| Formula | Space group | System | Theory | Remark | Result | lab value |
|---|---|---|---|---|---|---|
| hexagonal ScTe (scandium monotelluride) | P63/mmc | indium on the scandium site, 1 of 16 replaced | r²SCAN+SOC | - | density of states N(E) averaged over approximately E_F ± 0.4 eV 0.623 states/eV per atom | - |
| Ba2Mg3Si4 | C2/m | Al substituting for Mg (site 2 of 3), 16.7% Al | WC | - | density of states N(E) averaged over approximately E_F ± 0.4 eV 0.314 states/eV per atom | - |
| bcc iron | - | beryllium substitutional, 1 of 32 replaced | OFR2 | - | density of states N(E) averaged over approximately E_F ± 0.4 eV 0.960 states/eV per atom; spin polarisation of the electronic states near the Fermi level 7.33 %; total spin magnetic moment of the cell 72.01 μ_B; largest single-site spin moment (m_max) 2.506 μ_B | - |
| orthorhombic In4N2PSb | Amm2 | sulfur on the antimony site, 1 of 4 replaced | HSE06 | - | density of states N(E) averaged over approximately E_F ± 0.4 eV 0.082 states/eV per atom | - |
| monoclinic Ba2SrAg3O6 | C2/m | - | r2SCAN | - | density of states N(E) averaged over approximately E_F ± 0.4 eV 0.164 states/eV per atom; G_H 50.91 GPa; Young's modulus E in the Hill approximation 130.1 GPa; excess enthalpy over a mechanical mixture of P4/mmm SrAgO2 and P4/mmm BaAgO2 6.299 meV per atom; ν_H 0.278; v_L (polycrystal) 4.963 km s⁻¹ | - |
| Cu3AsSe4 | I-42m | Ca substituting for Cu (site 1 of 2), 1 in 12 | HSE06 | - | density of states N(E) averaged over approximately E_F ± 0.4 eV 0.142 states/eV per atom | - |
| cubic LaNi4Cu | F-43m | - | rMS-RPBEl | - | density of states N(E) averaged over approximately E_F ± 0.4 eV 0.950 states/eV per atom | - |
| Ca2NiAgC | P4/mmm | - | HSE06 | - | density of states N(E) averaged over approximately E_F ± 0.4 eV 0.299 states/eV per atom | - |
| Heusler NbCo2Al | - | - | optB88-vdW | - | density of states N(E) averaged over approximately E_F ± 0.4 eV 0.521 states/eV per atom; spin polarisation of the electronic states near the Fermi level 13.79 %; largest single-site spin moment (m_max) 0.991 μ_B | ordered moment = 0.67 μB (for Co) |
| tetragonal CuAuO2 | I4122 | cadmium on the gold site, 1 of 8 replaced | r2SCAN | - | density of states N(E) averaged over approximately E_F ± 0.4 eV 0.451 states/eV per atom | - |
| rutile vanadium dioxide | P42/mnm | ruthenium on the vanadium site, doped with 12.5% ruthenium | r2SCAN | doubtful | density of states N(E) averaged over approximately E_F ± 0.4 eV 0.390 states/eV per atom; spin polarisation of the electronic states near the Fermi level 97.98 %; total spin magnetic moment of the cell 5 μ_B; largest single-site spin moment (m_max) 0.979 μ_B | - |
| orthorhombic Ti2AgCuAl2 | Amm2 | neutral antisite silver on the titanium sublattice (next to 3 Ag, 5 Al, 4 Cu and 4 Ti), 36-atom supercell | HISS | - | density of states N(E) averaged over approximately E_F ± 0.4 eV 0.310 states/eV per atom; spin polarisation of the electronic states near the Fermi level 3.29 %; total spin magnetic moment of the cell 17.11 μ_B; largest single-site spin moment (m_max) 1.462 μ_B | - |
| Ta3In | Pm-3n | - | SG4 | - | density of states N(E) averaged over approximately E_F ± 0.4 eV 1.223 states/eV per atom | - |
| Hf2S3 | R-3 | neutral Hf vacancy (site 1 of 3), 30-atom cell | PBEsol | doubtful: it relaxed to a cell whose proportions differ from the given one's by over 8% | density of states N(E) averaged over approximately E_F ± 0.4 eV 0.337 states/eV per atom | - |
| cubic Y2Ru2O7 (yttrium ruthenate) | Fd-3m | tin on the yttrium site, 1 of 8 replaced | BEEF-vdW | doubtful: the cells may be in different spin or electronic states, so their differences needn't come from the stated change | density of states N(E) averaged over approximately E_F ± 0.4 eV 0.407 states/eV per atom; spin polarisation of the electronic states near the Fermi level -3.04 %; total spin magnetic moment of the cell 0.262 μ_B; largest single-site spin moment (m_max) 1.360 μ_B | - |
| Ti2NbRu6Al3 | P-3m1 | - | r2SCAN | - | density of states N(E) averaged over approximately E_F ± 0.4 eV 0.687 states/eV per atom | - |
| monoclinic Ru5Pt7 | Cm | neutral platinum monovacancy (site 4 of 7), 36-atom supercell | r2SCAN | - | density of states N(E) averaged over approximately E_F ± 0.4 eV 1.002 states/eV per atom | - |
| Ca4Y3ScTe8 | R-3m | Ta substituting for Y, 1 in 6 | PBEsol | - | density of states N(E) averaged over approximately E_F ± 0.4 eV 0.400 states/eV per atom | - |
| orthorhombic HfZr3Mo2Si4 | Amm2 | - | PBEsol | - | density of states N(E) averaged over approximately E_F ± 0.4 eV 0.396 states/eV per atom; G_H 116.3 GPa; Young's modulus E in the Hill approximation 286.4 GPa; maximum phonon frequency at Γ (simulation cell) 455.0 1/cm; excess enthalpy over a mechanical mixture of P4/mbm Hf2MoSi2 and P4/mbm Zr2MoSi2 0.219 meV per atom; ν_H 0.232 | - |
| Ca4MgAg | P4/mmm | Au substituting for Ag, 1 in 4 | rev-vdW-DF2 | - | density of states N(E) averaged over approximately E_F ± 0.4 eV 0.861 states/eV per atom | - |
| monoclinic SrCeI4 | C2/c | lutetium on the strontium site, 1 of 4 replaced | PBEsol | - | density of states N(E) averaged over approximately E_F ± 0.4 eV 1.328 states/eV per atom; spin polarisation of the electronic states near the Fermi level 76.57 %; total spin magnetic moment of the cell 5.757 μ_B; largest single-site spin moment (m_max) 1.225 μ_B | - |
| monoclinic Ag5Zn2Ga4 | C2/m | - | BEEF-vdW | - | density of states N(E) averaged over approximately E_F ± 0.4 eV 0.294 states/eV per atom | - |
| tetragonal MgLaPdSi2 | I-4m2 | arsenic on the silicon site, 1 of 10 replaced | r2SCAN | - | density of states N(E) averaged over approximately E_F ± 0.4 eV 0.241 states/eV per atom | - |
| D03 triiron aluminide | - | gold on the aluminum site, 1 of 8 replaced | LDA | - | density of states N(E) averaged over approximately E_F ± 0.4 eV 1.119 states/eV per atom; spin polarisation of the electronic states near the Fermi level -28.95 %; total spin magnetic moment of the cell 48.47 μ_B; largest single-site spin moment (m_max) 2.376 μ_B | - |